Computed values

Sc5Ag4In (P4/mmm); SevenNet-l3i5 (machine-learned potential); lowest ω_opt(Γ) (< 0 if imaginary) 39.78 cm^-1
C13H10N4O5 (C2), at 1.5 GPa; r²SCAN-L; computed E_g 1.77 eV
hexagonal TaSi2; vdW-DF3-opt1; volume per atom 14.6 Å³/atom; vs measured: volume 14.47 Å³/atom (diffraction)
beta-KrF2 (P42/mnm); r²SCAN+D3(BJ); volume per atom 19.8 Å³/atom
Ir4CoAl5 intermetallic (P4/mmm); mBEEF; DOS near E_F (about ±0.2 eV) 0.184 states/eV per atom; spin polarisation in the vicinity of the Fermi level 37.95 %; largest on-site spin moment 0.772 Bohr magnetons
MgAg2SiTe4 (I-42m), -1.5% uniaxial strain along [110], other dimensions held; DFT (r2SCAN); computed E_g 0.96 eV
InGa6Sb5As2 (R3m), +3% biaxial strain in the (0001) plane; DFT (r2SCAN); DOS near E_F (about ±0.4 eV) 0.061 states/eV per atom; strain-induced change in total energy 18.15 meV/atom; mean biaxial stress (tension positive) 3.361 GPa
Ti4CoAu (P4/mmm); MACE-MPA-0 (machine-learned potential); E_f -0.33 eV/atom
SrPtP6 (strontium platinum phosphide) (C2/m); vdW-DF; G_H 25.46 GPa; Hill-averaged Young's modulus 64.65 GPa; Poisson's ratio (Voigt–Reuss–Hill average) 0.270; longitudinal acoustic velocity (polycrystalline average) 4.368 km s⁻¹; polycrystalline shear wave velocity 2.454 km s⁻¹
PbSnSTe (P2/m); PET-OMAD-S (machine-learned potential); bulk modulus B 47 GPa
Tl2O (R-3m); vdW-DF-cx (remark: doubtful: it includes the strain energy of another functional's geometry); E_f -0.66 eV/atom; vs measured: formation enthalpy -178 kJ/mol (hexagonal, 298 K)
Cd2Zn4SeTe5 (P3m1); PET-OMat-S (machine-learned potential) (remark: without LO-TO splitting); maximum zone-center phonon frequency (no LO-TO splitting) 206 cm^-1
In6Te2Se3S (P3m1); r²SCAN+D3(BJ); volume per atom 31.0 Å³/atom
RhPdO2 (rhodium palladium oxide) (R-3m), -2.4% uniaxial strain along [0001], other dimensions held; DFT (PBEsol); DOS near E_F (about ±0.2 eV) 0.151 states/eV per atom; average Fermi velocity 5.789 10⁵ m/s; strain-induced change in total energy 10.59 meV/atom; axial stress under uniaxial loading (tensile positive) -11.82 GPa
S2As2O9 (P21/c), at 1.5 GPa; HSE12 (remark: doubtful: the result may have an error that comes from the set-up or the analysis); electron effective mass m* 1.54 m0
Mg2Co2Pb intermetallic (P4/mbm); DFT (r2SCAN) (remark: doubtful); elastic modulus C11 111.9 GPa; elastic modulus C12 67.53 GPa; elastic modulus C13 37.16 GPa; elastic modulus C33 93.97 GPa; elastic modulus C44 36.98 GPa
TaCo3 (I4/mmm); DFT (PBEsol); elastic modulus C33 399.1 GPa; elastic modulus C44 171.4 GPa; Poisson's ratio (Voigt–Reuss–Hill average) 0.284; longitudinal acoustic velocity (polycrystalline average) 5.955 km s⁻¹; polycrystalline shear wave velocity 3.272 km s⁻¹; Debye characteristic temperature from elastic data 479.5 K
Pb5ZnSeTe5 (P3m1); DFT (r2SCAN); reciprocal of the direction-averaged inverse hole effective mass 1.286 m0
Fe6InSb (P4/mmm), +1.2% biaxial strain in the (001) plane; hybrid DFT (HSE06); computed E_g 0.00 eV
C2H9N4O4P (Cc); rVV10; volume per atom 9.0 Å³/atom; vs measured: volume 9.31 Å³/atom (293 K, diffraction)
K2LaSbTe3S (Pm); DFT (r2SCAN) (remark: doubtful); reciprocal of the direction-averaged inverse hole effective mass 1.086 m0
CaCu2Sn2 intermetallic (C2/m); DFT (PBEsol); E_f -0.36 eV/atom
Ni3FeS4 (I-42m); DFT (PBEsol); lowest ω_opt(Γ) (< 0 if imaginary) -43.31 cm^-1
TiSiGe (Amm2), +1.5% biaxial strain in the (010) plane, other dimensions held; HISS; computed E_g 0.00 eV